First-principles data

zinc-blende SiSn was studied in GFN1-xTB (tight binding), where its volume per atom equals 27 Å3/atom.
Within DFT (r2SCAN), LaGa6Al (P4/mmm) (+3% uniaxial strain along [110]) is found to have a strain averaged over the two transverse directions of -1.309 %.
Within HSE12s, Sn2Mg2Rb3Cs (Pm) is found to have a theoretical minimum vertical band gap of 0.685 eV.
LuWO4 (Cmmm) was studied in hybrid DFT (HSE06), where its frequency of the lowest Γ-point optical mode (negative values denote imaginary frequencies) equals 51.78 cm^-1.
IrLaMgGe2 (C2) was studied in r2SCAN+SOC (remark: doubtful: it includes the strain energy of another functional's geometry), where its enthalpy of formation equals -0.7 eV per atom.
PdPtRhV (P4mm) was studied in DFT (PBEsol), where its volume per atom equals 14 Å3/atom.
Experiment gives ZnBaO2 (P3121) a volume of 17.00 Å³/atom (diffraction). ZnBaO2 (P4/nmm) was studied in DFT (LDA), where its volume per atom equals 14 Å3/atom.
Fe3CrS6 (R-3) was studied in hybrid DFT (HSE06), where its largest local magnetic moment (spin contribution) equals 2.789 μB.
Experimentally, unstrained SnPd3 (Pm-3m) has a volume of 15.71 Å³/atom (diffraction). L12 SnPd3 (Pm-3m) (-3% biaxial strain in the (111) plane) was studied in DFT (PBEsol), where its volume per atom equals 15 Å3/atom.
Co10WNb (P312) (at 1.5 GPa) was studied in DFT (PBEsol), where its volume per atom equals 11 Å3/atom.
CrHfN (P4/nmm) (+2% uniaxial strain along [001], other dimensions held) was studied in rev-vdW-DF2, where its theoretical electronic band gap equals 0.0 eV.
LaB6 (P4/mmm) (on the lattice of PuB6) was studied in TASK, where its DOS near EF (about ±0.4 eV) equals 0.115 states/eV per atom.
Within DFT (LDA), AlGa2PAs2 (Imm2) (-3% biaxial strain in the (010) plane) is found to have a volume per atom of 21 Å3/atom.
TcRb3H6 (Fm-3m) was studied in BLYP, where its volume per atom equals 19 Å3/atom.
BeHg5Te6 (P3m1) was studied in DFT (PBEsol), where its volume per atom equals 32 Å3/atom.
Within MACE-MPA-0 (machine-learned potential), ScTe (P63/mmc) (-0.75% biaxial strain in the (10-10) plane) is found to have a ΔE vs. the undeformed cell of 0.874 meV/atom and a ⟨σ∥⟩ (tension positive) of -0.733 GPa.
Within hybrid DFT (HSE06), Cu2BaO3 (Cmmm) (-0.5% biaxial strain in the (001) plane) is found to have a theoretical electronic band gap of 0.0 eV.
C10H10O2S2 (C2/c) (+0.75% biaxial strain in the (010) plane) was studied in r2SCAN+D3(BJ) (remark: doubtful), where its hole effective mass (harmonic mean over directions) equals 3.482 m_0.
Within PET-OMat-S (machine-learned potential), Co4Pt5Ni (P4/mmm) (at 1.5 GPa) is found to have a volume per atom of 13 Å3/atom.
CBr4 (I-42m) (at 2 GPa) was studied in HISS+SOC, where its theoretical minimum vertical band gap equals 4.559 eV and its hole effective mass (harmonic mean over directions) equals 1.193 m_0.
In experiments on unstrained AlMnGe (Cu2Sb type, P4/nmm), the saturation moment per atom is 0.567 μB (spontaneous moment). C38-type AlMnGe (-2.25% biaxial strain in the (001) plane) was studied in DFT (r2SCAN), where its net spin moment equals 0.7 μB/atom.
Bi3SbTe6 (R-3m) (R-3m order with 17% unlike pairs) was studied in DFT (LDA) (remark: doubtful: it includes the strain energy of another functional's geometry), where its enthalpy of formation equals -0.2 eV per atom.
Within DFT (PBEsol), CuLi2SbS4 (Pc) (-1% biaxial strain in the (001) plane) is found to have a volume per atom of 21 Å3/atom.
ZrTaPd8 (Cmmm) was studied in DFT (r2SCAN), where its enthalpy of formation equals -0.2 eV per atom.